First-principles data

At the PBEsol level, MgMo5Se8 (F-43m) shows a longitudinal speed of sound in a polycrystal of 4.734 km/s, a transverse speed of sound in a polycrystal of 1.937 km/s and an elastic Debye temperature of 236.3 K.
At the BEEF-vdW level, Sr2CoB2O6 (C2/m) (ε_biax = +3% in the (001) plane, all other strains zero) shows a net moment of 0.3 μB per atom.
At the PBEsol level, NbV5 (Cmmm) shows a density of 6.993 g/cm³, a mean distance to the nearest neighbour of 2.531 Å, a lattice constant a of 4.266 Å, a lattice constant b of 12.83 Å, a lattice constant c of 3.015 Å and a mean distance from the Nb site to its 14 nearest neighbours of 2.822 Å.
According to TM, alpha-CF4 (C2/c) (at 2 GPa) has a theoretical band gap of 9.6 eV.
According to r2SCAN, SnGe4SeTe4 (I4/mmm) has a lattice constant a of 4.227 Å, a lattice constant c of 29.96 Å, a density of 6.195 g/cm³ and a mean distance to the nearest neighbour of 2.954 Å.
At the PBEsol level, Nb4Mn4Ni4GaSi3 (P-43m) shows an energy of formation of -0.3 eV per atom.
Experiment gives MnN (θ, tetragonally distorted rocksalt, I4/mmm) an ordered moment of 3.3 μB (for Mn, 298 K, neutron powder diffraction). At the HSE12 level, MnN (manganese mononitride) (I4/mmm) shows a largest spin moment on one atom of 3.651 μB.
At the r2SCAN level, BaNi2Si (R3m) shows a density of 5.815 g/cm³, a mean distance to the nearest neighbour of 2.550 Å, a lattice constant a of 4.018 Å, a lattice constant c of 17.33 Å and a mean distance from the Ni site to its 6 nearest neighbours of 2.378 Å.
At the rVV10 level, C6F6 (P21/c) (remark: doubtful) shows a hole mass (harmonic mean over directions) of 3.843 m_e.
According to LDA, Ca2IrBiO6 (P-1) (same cell size and shape as Sr2IrBiO6) has a net moment of 0.0 μB per atom.
At the rVV10 level, C10H12N2 (Cc) (at 1 GPa) (remark: doubtful: the cell isn't fully relaxed; without LO-TO splitting) shows a top optical phonon of 3113 cm⁻¹.
According to LDA, PtNi6Cu (P4/mmm) (remark: doubtful: it includes the strain energy of another functional's geometry) has an energy of formation of 0.0 eV per atom.
At the PBEsol level, RbNaPo (P4/nmm) (remark: doubtful) shows a mean electronic relative permittivity of 5.082 and a long-wavelength refractive index (mean over directions) of 2.254.
At the r2SCAN level, MgSnF6 (Fm-3m) (on the lattice of MgTiF6) shows a mean distance from the Sn site to its 6 nearest neighbours of 1.941 Å.
According to PBEsol, NaYIn2Cl6 (R3) has an energy of formation of -1.6 eV per atom.
According to PBEsol, LaYAl2O6 (Imm2) (at 12 GPa) has a theoretical band gap of 4.1 eV.
Measurements on LaSb (Fm-3m) find a volume of 34.17 Å³/atom (diffraction). According to r2SCAN, LaSb (lanthanum antimonide) (P6_3/mmc) has a volume of 36 Å³ per atom.
At the PBEsol level, Ge2SSeTe2 (P2) shows a mean electron mass of 0.27 electron masses.
According to vdW-DF2, ordered GaTe0.5Se0.5 (P-6m2) has an energy of formation of -0.5 eV per atom.
At the PBEsol level, Pd4Au5 (C2/m) (remark: doubtful: two programs disagree under PBEsol) shows a volume of 16 Å³ per atom.
In experiments on ZnSiO3 (ilmenite, R-3), the density is 5.253 g/cm³ (X-ray density, powder X-ray diffraction). According to r2SCAN, ZnSiO3 (zinc metasilicate) (Ibam) (remark: doubtful: a label or description may not fit the structure that was computed) has a density of 3.373 g/cm³.
According to PET-OMAD-S (machine-learned potential), Mg4LaZn (Pmma) has a shear modulus (Hill average) of 19.21 GPa, a Young's modulus (Hill average) of 49.70 GPa, a Poisson's ratio (Hill average) of 0.294, a longitudinal speed of sound in a polycrystal of 4.324 km/s, a transverse speed of sound in a polycrystal of 2.336 km/s and an elastic Debye temperature of 270.2 K.
According to r2SCAN, K3VTe4 (I-43m) has a theoretical smallest direct gap of 0.764 eV.
At the PBEsol level, NaPtTl2F6 (I4/mmm) shows a volume of 16 Å³ per atom.